## RbBaSb (space group P6₃/mmc, #194)
r²SCAN+rVV10 results
theoretical density: 4.82 g/cm^3
ΔE vs. competing phases: -67 meV atom⁻¹
E_coh: 2.97 eV atom⁻¹

## FeO (space group P1̄, #2)
r²SCAN results
average volume per atom: 10 Å^3/atom
lab value: FeO (R-3m): volume = 10.05 Å³/atom (10 K, diffraction)

## VIBr (space group Pna2₁, #33)
r²SCAN results
theoretical density: 5.04 g/cm^3
E_coh: 3.39 eV atom⁻¹

## CeTe (space group Cmcm, #63)
GGA-PBE results
formation energy from the elements: -1.2 eV atom⁻¹
lab value: CeTe (Fm-3m): formation enthalpy = -72 kcal/mol (298 K)

## Ca₃Ni₄O₈ (space group R3̄m, #166)
r²SCAN+U results
largest site-resolved magnetic moment: 1.70 μ_B
saturation magnetic polarisation Js: 0.00 T
energy by which FM order is favored over the best competing order: -1 meV per magnetic atom

## Ca2La2Cu4O9 (space group C2/m)
r²SCAN+rVV10 results
elastic shear modulus: 64 GPa
Young's modulus (Y): 165 GPa

## Ru3RhGe4 (space group R3)
r²SCAN results
formation energy from the elements: -0.3 eV atom⁻¹

## PbBiF₆ (space group Fm3̄m, #225)
r²SCAN results
average volume per atom: 23 Å^3/atom

## Ce₂Cd₂Ga₆Sb₉ (space group P3̄m1, #164)
GGA-PBE results
average volume per atom: 31 Å^3/atom

## BaBiF₆ (space group P1̄, #2)
GW (G₀W₀@HSE06) results
calculated band gap: 4.5 eV

## Ti2Co4SnSi (space group R-3m)
r²SCAN results
average volume per atom: 13 Å^3/atom

## orthorhombic SiP2 (space group Pnma)
r²SCAN results
optical dielectric constant calculated with r2SCAN: 7.85

## Ti₆RuCu₃ (space group P4/mmm, #123)
r²SCAN+rVV10 results
formation energy from the elements: -0.2 eV atom⁻¹

## ZrP₂S₆ (space group R3, #146)
r²SCAN results
average volume per atom: 25 Å^3/atom

## LiNi₂TeO₆ (space group P1, #1)
r²SCAN results
theoretical density: 5.76 g/cm^3
E_coh: 4.34 eV atom⁻¹

## CsMoCl₆ (space group R3̄m, #166)
GGA-PBEsol results
formation energy from the elements: -1.2 eV atom⁻¹

## BiAuBr6 (space group P-1)
HSE results
calculated smallest valence-to-conduction band separation at the same k-point: 2.21 eV

## TaNiB (space group Pnma, #62)
r²SCAN results
average volume per atom: 11 Å^3/atom

## MoCrC₂ (space group P6̄m2, #187)
GGA-PBE results
average volume per atom: 9 Å^3/atom

## cubic SrHfO₃ (space group Pm3̄m, #221)
PBE0 results
calculated smallest valence-to-conduction band separation at the same k-point: 6.39 eV
theoretical density: 7.46 g/cm^3
ΔE vs. competing phases: 40 meV atom⁻¹
lab value: SrHfO3 (Pnma): band gap = 6.1 eV (film, spectroscopic ellipsometry); SrHfO3 (orthorhombic perovskite, Pnma): density = 7.6 g/cm³

## SrAlSiH (space group P3m1, #156)
r²SCAN+rVV10 results
formation energy from the elements: -0.5 eV atom⁻¹

## CsSbSe₂ (space group C2/c, #15)
r²SCAN+rVV10 results
net magnetization: 0.0 μ_B/atom

## Heusler alloy Ru₂TiGe, temperature: 900
a constant relaxation time in r²SCAN with spin-orbit coupling results
undoped Seebeck coefficient at 900 K: 73 μV K⁻¹

## Ga₂(HPO₃)₃ (space group Pm, #6)
GGA-PBE results
average volume per atom: 18 Å^3/atom
lab value: Ga2(HPO3)3 (P63/m): volume = 11.55 Å³/atom (diffraction)